When monoclinic Li4Cd2SnGeS8 in Pm, #6 (at 0.5 GPa) is calculated with PBE0@PBE, the calculated band gap is 3.92 eV. When tetragonal RuAl2 in I4/mmm, #139 (+0.5% biaxial strain in the (001) plane) is calculated with DFT (PBE), the energy difference ΔE with respect to the unstrained lattice is 0.656 meV/atom and the average in-plane stress (tensile positive) is 1.548 GPa. We ran DFT (PBEsol) on rock-salt tantalum(IV) carbide in Fm-3m, #225 and found that its D(E) averaged from about 0.2 eV below to about 0.2 eV above EF is 0.315 states/eV per atom and its Fermi-surface average of vF is 9.572 10⁵ m/s. When monoclinic KFeTe2 in C2/c, #15 (+1.5% biaxial strain in the (010) plane) is calculated with DFT (PBE), the average volume per atom is 34.5 Å3/atom. We ran PBEsol+D3(BJ) on rhombohedral AlSb (aluminium antimonide) in R-3m, #166 (at 2 GPa) and found that its D(E) averaged from about 0.2 eV below to about 0.2 eV above EF is 0.497 states/eV per atom and its Fermi-surface average of vF is 14.34 10⁵ m/s. When tetragonal LiSnO3 in P4mm, #99 is calculated with DFT (PBEsol), the D(E) averaged from about 0.2 eV below to about 0.2 eV above EF is 0.689 states/eV per atom. When orthorhombic PtAg2H2 in Immm, #71 (+1.5% uniaxial strain along [010]) is calculated with DFT (PBEsol), the maximum distance from Pt to its first-shell neighbors is 1.679 Å and the mean transverse normal strain is -0.572 %. We ran PET-OMAD-S (machine-learned potential) on monoclinic Sn2Ge3Si3 in Pm, #6 and found that its lowest optical-branch frequency at the BZ center (negative for an imaginary mode) is 32.72 cm-1. When BeGeSb2 in P3m1 is calculated with PET-OMAD-S (machine-learned potential), the formation energy per atom is 0.11 eV per atom. We ran DFT (PBEsol) on D03 Fe3Ni (at 9 GPa) and found that its Fermi-surface average of vF is 1.890 10⁵ m/s, its electron spin polarization in an energy window around EF is -58.18 % and its largest on-site spin moment is 2.572 μB. We ran DFT (PBEsol) on Y2O3 in P42/nnm and found that its energy difference ΔE with respect to the P42/mcm phase is 142.5 meV/atom. When rhombohedral lanthanum aluminum oxide (+3% uniaxial strain along [0001]) is calculated with DFT (PBEsol), the average volume per atom is 11.0 Å3/atom. In experiments on unstrained LaAlO3 (R-3c), the volume is 11.05 Å³/atom (diffraction). When rhombohedral GaLu3O6 in R3, #146 is calculated with DFT (PBEsol) (remark: doubtful), the formation energy per atom is -3.29 eV per atom. We ran PET-OMat-S (machine-learned potential) on trigonal PdInSn in P3m1, #156 and found that its G_VRH is 22.40 GPa, its VRH Young's modulus is 60.17 GPa, its elastic stiffness constant C11 is 92.49 GPa, its elastic stiffness constant C12 is 57.49 GPa, its elastic stiffness constant C13 is 31.98 GPa and its elastic stiffness constant C33 is 150.8 GPa. We ran r²SCAN+D3(BJ) on Hf2TiS3Se3 in Cm (+1.5% biaxial strain in the (001) plane) and found that its a-axis length is 19.09 Å, its lattice parameter b is 3.675 Å, its lattice parameter c is 5.948 Å, its mass per unit volume is 5.873 g/cc, its mean nearest-neighbor separation is 2.534 Å and its minimum first-shell distance around Hf is 2.536 Å. We ran DFT-LDA on orthorhombic TiHf2VO8 in Pmmm, #47 and found that its average volume per atom is 10.9 Å3/atom. When Sn3Ge3N8 in R3 is calculated with DFT (PBEsol), the a-axis length is 10.06 Å, the lattice parameter c is 6.249 Å, the mass per unit volume is 6.239 g/cc and the mean nearest-neighbor separation is 1.895 Å. We ran RPBE on rhombohedral TaVWC2 in R3m, #160 and found that its D(E) averaged from about 0.2 eV below to about 0.2 eV above EF is 0.606 states/eV per atom. When Mg3CdGe2Si2N8 in P1 is calculated with PET-OMat-S (machine-learned potential), the lowest optical-branch frequency at the BZ center (negative for an imaginary mode) is 125.2 cm-1. We ran LAK on Zr5CN4 in C2/m and found that its calculated band gap is 0.00 eV. When Hf3ZrO8 in P-42m (-2% uniaxial strain along [001]) is calculated with DFT (PBEsol), the energy difference ΔE with respect to the unstrained lattice is 4.409 meV/atom and the σ_uniaxial (tensile > 0) is -6.672 GPa. We ran PET-OMat-S (machine-learned potential) on trigonal BaGa2H2 in P-3m1, #164 and found that its formation energy per atom is -0.43 eV per atom. We ran DFT (PBEsol) on orthorhombic BaCu2S3 in Cmcm, #63 and found that its D(E) averaged from about 0.4 eV below to about 0.4 eV above EF is 0.655 states/eV per atom. We ran DFT (PBE) on tetragonal SnSiO4 in P-42_1m, #113 and found that its direction-averaged hole mass mh (harmonic mean) is 1.578 m_0. When tetragonal BaIr2P2 in I4/mmm, #139 is calculated with r2SCAN meta-GGA, the D(E) averaged from about 0.2 eV below to about 0.2 eV above EF is 0.469 states/eV per atom. When monoclinic Zn4S3Te in Cm, #8 is calculated with AM05 (remark: doubtful), the direction-averaged hole mass mh (harmonic mean) is 0.336 m_0. We ran DFT (PBE) on orthorhombic Cd4PTe2Br in Pmm2, #25 and found that its average volume per atom is 34.1 Å3/atom. When hexagonal YAgO2 in P6_3/mmc, #194 is calculated with DFT (PBE) (remark: doubtful), the Δn (ne − no) is -0.050. We ran r2SCAN meta-GGA on a free-standing 2D crystal of MnPS3 (manganese thiophosphate) (remark: not the ground state) and found that its valence band maximum below the vacuum level is 5.76 eV. We ran DFT (PBEsol) on α-germanium(II) telluride in R3m, #160 (+1.5% uniaxial strain along [11-20]) and found that its energy difference ΔE with respect to the unstrained lattice is 1.352 meV/atom and its σ_uniaxial (tensile > 0) is 1.143 GPa. When Ti4VC5 in R-3m is calculated with LAK, the D(E) averaged from about 0.2 eV below to about 0.2 eV above EF is 0.235 states/eV per atom. We ran DFT (PBE) on rutile-type zirconium oxide (-0.75% biaxial strain in the (001) plane) and found that its energy difference ΔE with respect to the unstrained lattice is 1.522 meV/atom and its average in-plane stress (tensile positive) is -2.482 GPa.